DFT results

| Crystal | Space group | Case | Theory | Remark | Highest zone-center phonon [cm-1] | experiment |
|---|---|---|---|---|---|---|
| ScAl3C3 | P63/mmc | +2.25% biaxial strain in the (0001) plane, other dimensions held | PET-OMAD-S (machine-learned potential) | without LO-TO splitting | 768 | - |
| CsKHCl | P4mm, #99 | - | SevenNet-l3i5 (machine-learned potential) | without LO-TO splitting | 576 | - |
| Sr2CdGaBi4 | I-4m2, #119 | - | PET-OMAD-S (machine-learned potential) | without LO-TO splitting | 140 | - |
| SiCO4 | Cmmm | - | r2SCAN+rVV10 | without LO-TO splitting | 1019 | - |
| Mg2ZnO3 | P-3m1 | -3% uniaxial strain along [0001], other dimensions held | rigid-ion Morse (force field) | without LO-TO splitting | 744 | - |
| ordered Mg0.5Zn0.5 | P-6m2, #187 | -0.75% biaxial strain parallel to (0001) | GGA-PBEsol | without LO-TO splitting | 305 | - |
| 3C-SiC | F-43m, #216 | +2% biaxial (111) strain at constant perpendicular cell length | GGA-PBE | without LO-TO splitting | 761 | unstrained SiC (3C (zinc blende), F-43m): highest zone-centre phonon = 797.5 cm⁻¹ (292 K, FTIR reflectance) |
| MgZn2Se3 | P3m1, #156 | - | MACE-MPA-0 (machine-learned potential) | without LO-TO splitting | 305 | - |
| ordered GeS0.25Se0.75 | Pmmm, #47 | - | PET-MAD-S 1.6 (machine-learned potential) | without LO-TO splitting | 185 | - |
| cubic perovskite BaTiO3 | - | +2% biaxial (001) strain at constant perpendicular cell length | rigid-ion Morse (force field) | without LO-TO splitting | 617 | unstrained BaTiO3 (tetragonal perovskite, P4mm): highest zone-centre phonon = 520 cm⁻¹ (powder, 300 K, Raman spectroscopy) |
| ThRu2Ge2 | I4/mmm | +1.6% uniaxial strain along [110], other dimensions held | PET-OMat-S (machine-learned potential) | without LO-TO splitting | 271 | - |
| InAlPSb | Pmm2 | - | DFT-LDA | without LO-TO splitting | 373 | - |